[PET-OMat-S (machine-learned potential)] Ta3SbO10 (space group #99) (remark: without LO-TO splitting): maximum zone-center phonon frequency (no LO-TO splitting) = 1004 cm^-1
[RPBE] GeSe, atomically thin sheet, +3% biaxial strain in its plane (remark: doubtful: it relaxed to a cell whose proportions differ from the given one's by over 8%; without LO-TO splitting): maximum zone-center phonon frequency (no LO-TO splitting) = 238 cm^-1
[rVV10] Mo2SeTe3 (space group #156), +2% uniaxial strain along [0001] (remark: without LO-TO splitting): maximum zone-center phonon frequency (no LO-TO splitting) = 295 cm^-1
[r2SCAN] Lu2Si2O7 (space group #12) (remark: without LO-TO splitting): maximum zone-center phonon frequency (no LO-TO splitting) = 1107 cm^-1
[Stillinger-Weber (force field)] Zn2HgS2Se (space group #156) (remark: without LO-TO splitting): maximum zone-center phonon frequency (no LO-TO splitting) = 452 cm^-1
[PBE+D3(BJ)] Ga2SeS (space group R3m) (remark: without LO-TO splitting): maximum zone-center phonon frequency (no LO-TO splitting) = 339 cm^-1 [experiment: GaSe0.5S0.5 (alloy, layered hexagonal, P63/mmc): highest zone-centre phonon 340 cm⁻¹ (Raman spectroscopy)]
[PBE] niningerite (MgS), at 2.5 GPa (remark: without LO-TO splitting): maximum zone-center phonon frequency (no LO-TO splitting) = 248 cm^-1 [experiment: MgS (Fm-3m) at ambient pressure: highest zone-centre phonon 240 cm⁻¹ (infrared spectroscopy)]
[GFN1-xTB (tight binding)] WSSe, sheet, +2% uniaxial strain in its plane, at right angles to a shortest lattice vector (remark: without LO-TO splitting): maximum zone-center phonon frequency (no LO-TO splitting) = 408 cm^-1
[Tersoff (force field)] CSi3 (space group P3m1), +0.5% uniaxial strain along [0001] (remark: without LO-TO splitting): maximum zone-center phonon frequency (no LO-TO splitting) = 851 cm^-1
[PBEsol] Sn (space group #139) (remark: without LO-TO splitting): maximum zone-center phonon frequency (no LO-TO splitting) = 197 cm^-1 [experiment: Sn (β-Sn, I41/amd): highest zone-centre phonon 132.5 cm⁻¹ (Γ5 mode, neutron scattering)]
[PBE+D3] LiSbS2 (space group #166) (remark: without LO-TO splitting): maximum zone-center phonon frequency (no LO-TO splitting) = 285 cm^-1
[MACE-MPA-0 (machine-learned potential)] NbZrGe2Si8 (space group #38) (remark: without LO-TO splitting): maximum zone-center phonon frequency (no LO-TO splitting) = 335 cm^-1
[MEAM (force field)] CsCl-type LiMg, at 6 GPa (remark: without LO-TO splitting): maximum zone-center phonon frequency (no LO-TO splitting) = 296 cm^-1
[MACE-MPA-0 (machine-learned potential)] BaCaHf2O6 (space group Pm) (remark: doubtful; without LO-TO splitting): maximum zone-center phonon frequency (no LO-TO splitting) = 767 cm^-1
[SevenNet-0 (machine-learned potential)] CdHgZnS3 (space group P3m1) (remark: without LO-TO splitting): maximum zone-center phonon frequency (no LO-TO splitting) = 298 cm^-1
[LDA] RbMgScN2 (space group #115) (remark: without LO-TO splitting): maximum zone-center phonon frequency (no LO-TO splitting) = 520 cm^-1
[LDA] MgLu (space group #221) (remark: without LO-TO splitting): maximum zone-center phonon frequency (no LO-TO splitting) = 234 cm^-1
[PBEsol] InGaPSb (space group #160), +1.5% biaxial strain in the (0001) plane (remark: without LO-TO splitting): maximum zone-center phonon frequency (no LO-TO splitting) = 327 cm^-1
[LDA] GaAs (space group #216), on the lattice of GaP (remark: without LO-TO splitting): maximum zone-center phonon frequency (no LO-TO splitting) = 314 cm^-1 [experiment: unstrained GaAs (F-43m): highest zone-centre phonon 268.2 cm⁻¹ (far-infrared ellipsometry)]
[PBEsol] 2H-SiGe, +1.2% uniaxial strain along [11-20] (remark: without LO-TO splitting): maximum zone-center phonon frequency (no LO-TO splitting) = 402 cm^-1 [experiment: Si0.5Ge0.5 (diamond-type random alloy, Fd-3m): highest zone-centre phonon 490 cm⁻¹ (film, 300 K, Raman scattering)]
[SevenNet-0 (machine-learned potential)] InGa2AlO6 (space group #146) (remark: without LO-TO splitting): maximum zone-center phonon frequency (no LO-TO splitting) = 645 cm^-1
[SevenNet-l3i5 (machine-learned potential)] NbWO5 (space group #107) (remark: without LO-TO splitting): maximum zone-center phonon frequency (no LO-TO splitting) = 800 cm^-1
[MACE-MPA-0 (machine-learned potential)] Ti4PdNi3Si4 (space group #6) (remark: without LO-TO splitting): maximum zone-center phonon frequency (no LO-TO splitting) = 375 cm^-1
[PET-OMat-S (machine-learned potential)] SnSi4Ge5 (space group R3m) (remark: without LO-TO splitting): maximum zone-center phonon frequency (no LO-TO splitting) = 391 cm^-1
[r2SCAN] HgPbSSe (space group #25) (remark: without LO-TO splitting): maximum zone-center phonon frequency (no LO-TO splitting) = 211 cm^-1
[PET-MAD-S 1.6 (machine-learned potential)] BaClI (space group #216) (remark: without LO-TO splitting): maximum zone-center phonon frequency (no LO-TO splitting) = 109 cm^-1
[PBEsol] rock salt VC (space group #225), at 15 GPa (remark: without LO-TO splitting): maximum zone-center phonon frequency (no LO-TO splitting) = 620 cm^-1
[PET-OMAD-S (machine-learned potential)] RbAg2SbTe4 (space group I-42m) (remark: without LO-TO splitting): maximum zone-center phonon frequency (no LO-TO splitting) = 186 cm^-1
[PBE] CuPt-ordered GaAlAs2 (space group R3m) (remark: without LO-TO splitting): maximum zone-center phonon frequency (no LO-TO splitting) = 348 cm^-1
[PBE] CdZnSeTe (space group #156) (remark: without LO-TO splitting): maximum zone-center phonon frequency (no LO-TO splitting) = 193 cm^-1
[PET-OMat-S (machine-learned potential)] PbHgSeTe (space group #160) (remark: without LO-TO splitting): maximum zone-center phonon frequency (no LO-TO splitting) = 134 cm^-1
[r2SCAN] Na3BiO4 (space group #121) (remark: without LO-TO splitting): maximum zone-center phonon frequency (no LO-TO splitting) = 632 cm^-1